Computed values

PBE run on B2 FeV finished: bulk modulus = 197 GPa [experiment: bulk modulus 176 GPa (ultrasonic pulse-echo)]
r2SCAN+rVV10 run on Ra5SrO(O2)5 (space group P4/mmm) finished: bulk modulus = 78 GPa
r2SCAN+rVV10 run on RbGeIO₆ (space group P312) finished: bulk modulus = 66 GPa
r2SCAN run on Zn₂Li₅Ge₂ (space group P3̄m1), without spin polarization finished: bulk modulus = 50 GPa
r2SCAN run on NaCl-type cerium monoxide finished: bulk modulus = 157 GPa
r2SCAN run on NiY (space group Cmcm) finished: bulk modulus = 80 GPa
r2SCAN+rVV10 run on PbTlNaO₂ (space group P2₁/m) finished: bulk modulus = 36 GPa
r2SCAN run on HgPd4Te3 (space group Imm2) finished: bulk modulus = 102 GPa
r2SCAN run on Nd2O2S (space group P-3m1) finished: bulk modulus = 115 GPa
PBE run on WTiZr (space group Imma) finished: bulk modulus = 150 GPa
PBE run on Co₂LaGe₂ (space group I4/mmm) finished: bulk modulus = 106 GPa
r2SCAN run on GaCo₄Ca₂P₃ (space group Amm2) finished: bulk modulus = 89 GPa
r2SCAN run on BeNi₂V (space group P4/mmm) finished: bulk modulus = 213 GPa
PBE run on ZnPd₂La (space group Cmcm) finished: bulk modulus = 89 GPa
r2SCAN run on ScMgS₂ (space group P3̄m1) finished: bulk modulus = 90 GPa
PBE run on niningerite (magnesium sulfide) finished: bulk modulus = 74 GPa [experiment: bulk modulus 78.9 GPa]
r2SCAN+rVV10 run on Ag₂LaTlTe₄ (space group P4mm), without spin polarization finished: bulk modulus = 40 GPa
r2SCAN run on ordered Ba₀.₇₅Sr₀.₂₅O (space group Pm3̄m) finished: bulk modulus = 79 GPa
r2SCAN run on Hg₂KCsF₆ (space group Fm3̄m) finished: bulk modulus = 60 GPa
r2SCAN run on PbZnRh (space group Pnma) finished: bulk modulus = 113 GPa
r2SCAN run on Pd₂BaSb₂ (space group I4/mmm), without spin polarization finished: bulk modulus = 71 GPa
r2SCAN run on SnAuCe (space group P6₃mc) finished: bulk modulus = 77 GPa
r2SCAN run on Be₂Zr₂S (space group P6̄m2) finished: bulk modulus = 129 GPa
r2SCAN run on NaBF4 (space group P21/m) finished: bulk modulus = 26 GPa